First-principles data

crystal  space group  case  measured  theory  remark  magnetization M [μB/atom]
FeNi2O3  P-3m1  ε_biax = +1.6% in the (10-10) plane  -  DFT-PBE  not the ground state  1.3
Co2NiPt  I4/mmm  -  -  LDA (VWN)  -  1.1
vanadium monoxide  I4/mmm  under 2 GPa  -  DFT-PBE  -  0.0
CsCl-type ErZn  -  -2% uniaxial deformation along [110]  -  DFT-PBE  -  1.2
FeCoPtNi  Pmm2  +0.8% uniaxial strain along [010]  unstrained Fe0.25Co0.25Ni0.25Pt0.25 (alloy, Fm-3m): saturation moment per atom = 1.464 μB (magnetization isotherm at 50 K)  vdW-DF-C09  -  1.4
BiFeO3  R3c  -1% biaxial strain in the (10-10) plane  BiFeO3 (perovskite): saturation moment per atom = 0.01 μB (in a saturating field, 5 K, weak ferromagnetism of canted antiferromagnet, epitaxial film, SQUID magnetometry)  DFT-PBEsol  -  0.5
AgNa3NiO3  Cc  -  -  PBE+U  -  0.2
FeSc2Se4  Fd-3m  -  -  DFT (LDA)  -  0.6
InMnNiPd  F-43m  -  -  DFT-PBE  -  1.1
O4TiV  Pc  -  -  DFT (LDA)  -  0.2
Ni11CdO16  P-4m2  -  -  PBE+U  -  0.1
La2VMnS6  Fm-3m  -  -  DFT (LDA)  not the ground state  0.5
high-temperature trivanadium pentoxide  -  ε_biax = -2% in the (001) plane  -  DFT-PBEsol  -  0.6
Mn2PCl  P3m1  spins alternating (0001) planes  -  DFT-PBEsol  doubtful  0.5
BaBiMnPb  Imm2  +3.6% strain along [001], no Poisson relaxation  -  DFT-PBE  -  0.0
VCuCl2F  P2/m  -  -  DFT-r2SCAN  not the ground state  0.6
CaCuF4  I4/mcm  on the lattice of CaFeF4  -  DFT-PBEsol  -  0.2
CrN3TiV  P-3m1  -  -  DFT (LDA)  -  0.0
VWO5  Pmm2  -  -  DFT-PBE  -  0.1
nickel(II) fluoride  -  two-dimensional (2D) nanosheet  -  DFT (LDA)  -  0.7
Br2CuFV  P2/m  under 2.5 GPa  -  DFT-PBEsol  -  0.6
F7K2RbV  P4/mbm  -  -  DFT-r2SCAN  -  0.1
CrHf4N6Nb  P-3m1  +2.4% strain along [0001], no Poisson relaxation  -  DFT-PBEsol  -  0.2
vanadium disulfide  -  two-dimensional (2D) nanosheet  -  DFT-PBE  -  0.3
rutile vanadium dioxide  -  ε_biax = -2.4% in the (001) plane  -  DFT-PBE  -  0.3
ferrous bromide  P4_2/mnm  -  FeBr2 (P-3m1): saturation moment per atom = 1.416 μB (in a saturating field, 4.2 K, magnetization above the metamagnetic transition at 3.15 T)  DFT-r2SCAN  not the ground state  1.3
Bi2RuFeO6  R3  +2.4% biaxial strain in the (0001) plane  -  DFT-HSE06  not the ground state; doubtful: the run may have ended in a false, metastable or unconverged electronic or spin state  0.2
CuRh2  I4/mcm  -  -  DFT-r2SCAN  -  0.8
Cd2Mn3O5  I4/mmm  -  -  DFT-PBEsol  -  1.5
MgCo3Ni3Sn6  Cmm2  +1.6% biaxial strain in the (001) plane, other dimensions held  -  DFT-PBE  -  0.1
Cu2O4SnZn  P-3m1  +2.25% biaxial (0001) strain at constant perpendicular cell length  -  AM05  -  0.0
Fe3CoPdAu  Amm2  on the lattice of Fe3CoPdNi  -  DFT-PBE  -  1.7